{"compound": "β-Cr2P2O7", "lab value": "Cr2P2O7 (C2/c): volume = 11.83 Å³/atom (140 K, diffraction)", "method": "PET-OMat-S (machine-learned potential)", "atomic volume [A^3/atom]": 12.2}
{"compound": "CO2", "space_group": "P4_2/mnm", "method": "optPBE-vdW", "computed direct band gap [eV]": 6.835}
{"compound": "C18H14O2Se2", "space_group": "P-1", "system": "lattice parameters set to C18H14O2S2 values", "method": "HSE06+D3", "computed direct band gap [eV]": 1.649}
{"compound": "MgGa2Se2S2", "space_group": "C2", "method": "MACE-MPA-0+D3(BJ) (machine-learned potential)", "remark": "without LO-TO splitting", "top zone-centre optical mode [1/cm]": 346}
{"compound": "InBSbAs", "space_group": "Pmm2", "method": "r2SCAN", "mass density [g cm⁻³]": 5.789, "average nearest-neighbor distance [Å]": 2.375, "unit-cell parameter a [Å]": 3.897, "lattice constant b [Å]": 3.967, "lattice constant c [Å]": 17.94, "average B-site bond length (4 nearest neighbors) [Å]": 2.293}
{"compound": "Cu2ZnTiS2Se2", "space_group": "P1", "method": "r2SCAN", "mass density [g cm⁻³]": 4.719, "average nearest-neighbor distance [Å]": 2.321, "unit-cell parameter a [Å]": 5.459, "lattice constant b [Å]": 5.464, "lattice constant c [Å]": 6.676, "average Ti-site bond length (4 nearest neighbors) [Å]": 2.360}
{"compound": "C2H3P", "space_group": "Cmc2_1", "system": "pressure: 1.5 GPa", "method": "vdW-DF-C09", "atomic volume [A^3/atom]": 10.9}
{"compound": "Ba2CuSi2O7", "space_group": "P-42_1m", "system": "pressure: 2 GPa", "method": "r²SCAN+rVV10", "net magnetization [μB/atom]": 0.08}
{"compound": "TiHf2NbO8", "space_group": "Cm", "system": "uniaxially strained by +2.4% along [001]", "method": "r2SCAN", "longest Nb bond length in the first coordination shell [Å]": 2.085, "average transverse strain [%]": -0.786}
{"compound": "Ti3Sn", "space_group": "Pmmn", "system": "uniaxially strained by +2% along [001]", "method": "r2SCAN", "longest Sn bond length in the first coordination shell [Å]": 3.120, "average transverse strain [%]": -0.500}
{"compound": "In4SnTe4", "space_group": "Pa-3", "method": "r2SCAN", "formation enthalpy [eV atom⁻¹]": -0.40}
{"compound": "chalcopyrite ZnGeAs2", "space_group": "I-42d", "system": "uniaxially strained by +1.6% along [100]", "lab value": "unstrained ZnGeAs2 (I-42d): band gap = 1.16 eV (thermal gap, extrapolated to 0 K, conductivity)", "method": "r²SCAN0", "computed direct band gap [eV]": 1.733}